Computed values

compound & symmetry & case & functional & calculated smallest direct gap [eV] & observed \\
\hline
rock-salt BaSe & Fm-3m & +3.6% uniaxial strain along [111], other dimensions held & GW (G0W0 from PBE) & 3.363 & unstrained BaSe (NaCl structure, Fm-3m): smallest direct gap 3.66 eV (2 K, at X) \\
potassium lanthanum fluoride (KLaF$_4$) & P$\bar{6}$m2 & - & PBE+D3(BJ) & 4.436 & - \\
1T-SnSe$_2$ & P$\bar{3}$m1 & at 2 GPa & PBE0 & 1.971 & SnSe2 (P-3m1) at ambient pressure: smallest direct gap 1.62 eV (optical measurement) \\
calcium magnesium telluride (CaMgTe$_2$) & P3m1 & +3.6% biaxial strain in the (0001) plane & GW (G0W0 from PBE) & 3.038 & - \\
monoclinic Ag$_2$CO$_3$ & - & +3.6% shear strain between [100] and [010] & DFT (PBE) & 1.192 & - \\
zirconium titanium tin sulfide (ZrTi$_2$SnS$_8$) & - & freestanding sheet & PBEsol+SOC & 0.485 & - \\
In2AlP2Sb & Imm2 & -3% biaxial strain in the (001) plane, other dimensions held & PBE0 & 1.960 & - \\
GeHfO$_4$ & P$\bar{6}$m2 & - & PW91 & 4.237 & - \\